Simulation summary

rhombohedral KNbO<sub>3</sub> (R3m) was studied in PBE0@PBE, where its calculated electronic band gap equals 4.96 eV.

Within DFT-PBEsol, Cu3 Ni1 (Pm-3m) (on the lattice of PtCu3) (remark: doubtful) is found to have a density of states within about 0.2 eV of the Fermi energy of 0.610 states/eV per atom.

Ge2 Sb2 Te5 (Cm) was studied in DFT-PBEsol, where its atomic volume equals 29.9 Å3/atom.

Within PET-OMAD-S (machine-learned potential), Ag1 Cu3 O2 (Cmce) (-2% biaxial strain in the (001) plane) is found to have an E<sub>strained</sub> − E<sub>unstrained</sub> of 0.984 meV atom⁻¹ and an average in-plane stress (σ<sub>xx</sub> + σ<sub>yy</sub>)/2 (tensile > 0) of -0.565 GPa.

layered LiNbO<sub>2</sub> (-0.5% biaxial strain in the (0001) plane) was studied in WC (remark: without LO-TO splitting), where its maximum zone-center phonon frequency (no LO-TO splitting) equals 711 cm^-1.

Within rSCAN, a 2D sheet of S1 Se1 Sn1 (remark: doubtful) is found to have a conduction band minimum below the vacuum level of 5.08 eV.

Al1 N2 Sc1 (P3m1) (at 6 GPa) was studied in DFT-PBE, where its static dielectric constant equals 11.4.

Within DFT-PBEsol, Hg1 Mg5 S1 Se3 Te2 (Cm) is found to have an atomic volume of 28.1 Å3/atom.

Within DFT-PBEsol, O8 Ta1 Ti2 Zr1 (Cmm2) is found to have a highest spin magnetic moment among all atomic sites of 0.441 Bohr magnetons.

YInSi2O7 (C2) was studied in GW (G0W0@PBE), where its calculated electronic band gap equals 5.87 eV.

Within DFT-r2SCAN, Bi1 Na3 Se3 (P2<sub>1</sub>3) (at 0.5 GPa) is found to have a directionally averaged hole effective mass (harmonic mean) of 1.480 m_0.

Within DFT-PBE, trigonal Se (remark: doubtful) is found to have a polycrystalline P-wave velocity of 2.117 km s⁻¹, a shear sound speed (polycrystalline) of 1.263 km s⁻¹ and a Debye temperature Θ<sub>D</sub> from the average sound velocity of 135.6 K. Experimentally, Se (P3121) has a longitudinal speed of sound of 3350 m/s (293 K) and a Debye temperature of 152 K (calorimetric, limit T to 0 K). Experimentally, Se (amorphous) has a transverse speed of sound of 0.96 km/s (290 K).

Within DFT-PBEsol, CuGa5Se8 (P-42m) (-2.4% uniaxial strain along [110]) is found to have a lattice constant a of 5.377 Å, a c-axis lattice parameter of 11.20 Å, a mass density of 5.357 g/cm^3, an average nearest-neighbor distance of 2.410 Å, a distance from selenium to the closest atom in its first coordination shell of 2.390 Å and a distance from Se to its farthest first-shell neighbor of 2.485 Å.

Within revPBE, Mn1 O2 (P4<sub>2</sub>nm) is found to have a m<sub>e</sub>* of 1.26 m_0.

Cs2O (R-3m) (+3% uniaxial strain along [1-100]) was studied in DFT-PBE, where its atomic volume equals 39.8 Å3/atom. Experimentally, unstrained Cs2O (R-3m) has a volume of 33.10 Å³/atom (diffraction).

Within LAK, Au5 Sb1 (R32) is found to have a density of states within about 0.2 eV of the Fermi energy of 0.259 states/eV per atom.